Compound, Symmetry, System, Functional, Remark, Result, measured
LaPd₆Bi, P4/mmm, "substitutional silicon impurity at the bismuth site (Si_Bi), site fraction 1/4", DFT-r2SCAN, -, unit cell dimension a 4.193 Å; cell length c 8.013 Å; mean distance between the dopant and its 12 nearest neighbours 2.778 Å; relative change in volume per atom -1.514 %, -
Ti₃Al₇, P-1, "substitutional tin impurity at the aluminum site (Sn_Al) (site 3 of 4), site fraction 1/21", DFT-r2SCAN, -, unit cell dimension a 3.910 Å; cell parameter along the b axis 5.675 Å; cell length c 7.523 Å; mean distance between the dopant and its 12 nearest neighbours 2.877 Å; relative change in volume per atom 1.487 %, -
ordered AgCl₀.₇₅Br₀.₂₅, I-42m, -, DFT-r2SCAN, -, unit cell dimension a 6.052 Å; cell length c 12.09 Å, -
ordered Mg₀.₂₅Cd₀.₂₅Zn₀.₅O, P2/m, -, DFT-r2SCAN, -, unit cell dimension a 5.354 Å; cell parameter along the b axis 3.090 Å; cell length c 5.398 Å, -
Ni₆In₂N, Fm-3m, -, DFT-r2SCAN, -, unit cell dimension a 7.532 Å, -
SrFe₂ZrO₆, Pmn2₁, -, DFT-PBEsol, not the ground state, unit cell dimension a 7.460 Å; cell parameter along the b axis 5.486 Å; cell length c 5.205 Å; D_calc 6.026 g cm⁻³; mean nearest-neighbor separation 1.996 Å; minimum distance between any two atoms 1.901 Å, -
orthorhombic magnesium silicon nitride, Pna2₁, "substitutional germanium impurity at the nitrogen site (Ge_N) (site 2 of 2), site fraction 1/16", DFT-HSE06, -, unit cell dimension a 5.453 Å; cell parameter along the b axis 6.514 Å; cell length c 5.055 Å; mean distance between the dopant and its 2 nearest neighbours 2.222 Å; relative change in volume per atom 6.137 %, -
RhNiCu₆, P4/mmm, "substitutional lithium impurity at the copper site (Li_Cu) (next to 8 Cu and 4 Rh), site fraction 1/24", DFT-r2SCAN, -, unit cell dimension a 3.594 Å; cell length c 7.201 Å; mean distance between the dopant and its 12 nearest neighbours 2.574 Å; relative change in volume per atom -0.132 %, -
4H-zinc monosulfide, -, "substitutional mercury impurity at the zinc site (Hg_Zn) (site 2 of 2), site fraction 1/16", DFT-r2SCAN, -, unit cell dimension a 3.831 Å; cell length c 12.55 Å; mean distance between the dopant and its 4 nearest neighbours 2.508 Å; relative change in volume per atom 1.838 %, -
Mg₅Si₃, Fmmm, "substitutional arsenic impurity at the silicon site (As_Si) (5-fold site), site fraction 1/12", DFT-r2SCAN, -, unit cell dimension a 9.532 Å; cell parameter along the b axis 9.536 Å; cell length c 13.61 Å; average distance from the dopant site to its nearest neighbor 2.425 Å; relative change in volume per atom 0.077 %, -
Ni₃Au, I4/mmm, "substitutional lithium impurity at the nickel site (Li_Ni) (site 1 of 2), 6.67% Li doping", DFT-PBEsol, -, unit cell dimension a 3.635 Å; cell length c 7.310 Å; mean distance between the dopant and its 12 nearest neighbours 2.591 Å; relative change in volume per atom 0.071 %, -
Al₂B₄N₅As, R3, "substitutional cadmium impurity at the aluminum site (Cd_Al) (site 2 of 2), site fraction 1/8", DFT-r2SCAN, -, unit cell dimension a 5.021 Å; cell length c 15.25 Å; mean distance between the dopant and its 4 nearest neighbours 2.177 Å; relative change in volume per atom 1.966 %, -
Li₄CuBr₅, R3m, -, DFT-r2SCAN, -, unit cell dimension a 4.098 Å; cell length c 50.26 Å, -
Y₇Co₂Te₂, Imm2, -, DFT-r2SCAN, -, unit cell dimension a 3.865 Å; cell parameter along the b axis 15.66 Å; cell length c 9.573 Å; D_calc 5.707 g cm⁻³; mean nearest-neighbor separation 2.902 Å; average distance between Co and its 7 nearest neighbours 2.858 Å, -
ordered Ga₀.₆₂₅Al₀.₃₇₅Se₀.₆₂₅S₀.₃₇₅, P3m1, -, r²SCAN+D3(BJ), -, unit cell dimension a 3.681 Å; cell length c 31.93 Å, -
MgCeNi₄, F-43m, "substitutional iron impurity at the nickel site (Fe_Ni), site fraction 1/32", DFT-PBEsol, -, unit cell dimension a 6.931 Å; mean distance between the dopant and its 6 nearest neighbours 2.430 Å; relative change in volume per atom 0.233 %, -
Mn3CoAl4, P4/mmm, -, DFT-r2SCAN, -, unit cell dimension a 2.761 Å; cell length c 13.54 Å, -
pentatantalum trisilicide, Fmmm, "substitutional platinum impurity at the silicon site (Pt_Si) (10-fold site), site fraction 1/12", DFT-r2SCAN, -, unit cell dimension a 9.267 Å; cell parameter along the b axis 9.271 Å; cell length c 11.85 Å; mean distance between the dopant and its 10 nearest neighbours 2.798 Å; relative change in volume per atom 0.764 %, -
Y₂GeMoO₈, I-4, "substitutional lanthanum impurity at the yttrium site (La_Y) (site 2 of 2), 25% La doping", DFT-HSE06, -, unit cell dimension a 5.141 Å; cell length c 11.16 Å; mean distance between the dopant and its 8 nearest neighbours 2.471 Å; relative change in volume per atom 3.388 %, -
TlSbP₂S₆, P2₁, "substitutional selenium impurity at the sulfur site (Se_S) (site 4 of 6), site fraction 1/24", DFT-r2SCAN, -, unit cell dimension a 6.673 Å; cell parameter along the b axis 7.915 Å; cell length c 9.711 Å; average distance from the dopant site to its nearest neighbor 2.124 Å; relative change in volume per atom 0.480 %, -
VSbO₅, C2/c, "substitutional tin impurity at the antimony site (Sn_Sb), site fraction 1/4", DFT-r2SCAN, -, unit cell dimension a 7.271 Å; cell parameter along the b axis 8.509 Å; cell length c 7.327 Å; mean distance between the dopant and its 6 nearest neighbours 2.040 Å; relative change in volume per atom 1.681 %, -
MgCd₂SSe₂, P3m1, -, DFT-r2SCAN, -, unit cell dimension a 3.915 Å; cell length c 9.608 Å, -
Fe₃Te₈, R-3, "substitutional manganese impurity at the iron site (Mn_Fe), site fraction 1/9", DFT-r2SCAN, -, unit cell dimension a 9.265 Å; cell length c 11.09 Å; mean distance between the dopant and its 6 nearest neighbours 2.792 Å; relative change in volume per atom 1.817 %, -
BaNbNiAs2, I-4m2, "Sb substituting for As, 1 in 10", DFT-r2SCAN, -, unit cell dimension a 4.052 Å; cell length c 13.80 Å; mean distance between the dopant and its 4 nearest neighbours 2.662 Å; relative change in volume per atom 1.848 %, -
BaAu₁₁Zn, C2/m, "substitutional indium impurity at the gold site (In_Au) (next to 8 Au and 2 Zn), 9.09% In doping", DFT-r2SCAN, -, unit cell dimension a 5.577 Å; cell parameter along the b axis 12.62 Å; cell length c 7.792 Å; mean distance between the dopant and its 10 nearest neighbours 2.818 Å; relative change in volume per atom 2.263 %, -
chalcopyrite zinc tin diarsenide, I-42d, "substitutional palladium impurity at the tin site (Pd_Sn), site fraction 1/8", DFT-r2SCAN, -, unit cell dimension a 5.870 Å; cell length c 11.52 Å; mean distance between the dopant and its 4 nearest neighbours 2.437 Å; relative change in volume per atom -1.923 %, -
SrCa₄Ag₂, P2₁/m, -, DFT-r2SCAN, -, unit cell dimension a 8.418 Å; cell parameter along the b axis 6.901 Å; cell length c 8.970 Å; D_calc 3.190 g cm⁻³; mean nearest-neighbor separation 3.148 Å; angle β between the conventional lattice vectors a and c 112.1 degrees, -
AgC4N3, Ima2, -, r²SCAN+rVV10, -, unit cell dimension a 7.869 Å; cell parameter along the b axis 9.461 Å; cell length c 6.376 Å, "a = 8.008, b = 10.072, c = 6.228 Å (single crystal, 250 K, single-crystal X-ray diffraction, on the paper's own axes)"
ordered In₀.₆₂₅Al₀.₃₇₅Sb, Cm, -, DFT-r2SCAN, -, unit cell dimension a 7.854 Å; cell parameter along the b axis 4.534 Å; cell length c 29.75 Å, -
Cd₄HgZnSe₆, P3m1, "substitutional silver impurity at the cadmium site (Ag_Cd) (site 3 of 4), site fraction 1/16", DFT-r2SCAN, -, unit cell dimension a 4.267 Å; cell length c 21.17 Å; mean distance between the dopant and its 4 nearest neighbours 2.602 Å; relative change in volume per atom -0.478 %, -
Ba₄B₂N₄O, Cmce, "substitutional cesium impurity at the barium site (Cs_Ba) (10-fold site), site fraction 1/16", DFT-r2SCAN, -, unit cell dimension a 15.98 Å; cell parameter along the b axis 7.291 Å; cell length c 7.321 Å; mean distance between the dopant and its 10 nearest neighbours 3.120 Å; relative change in volume per atom 0.963 %, -
FePtSb6, C2/m, "Ni substituting for Pt, 1 in 4", DFT-r2SCAN, -, unit cell dimension a 13.02 Å; cell parameter along the b axis 9.197 Å; cell length c 9.208 Å; mean distance between the dopant and its 6 nearest neighbours 2.588 Å; relative change in volume per atom -1.048 %, -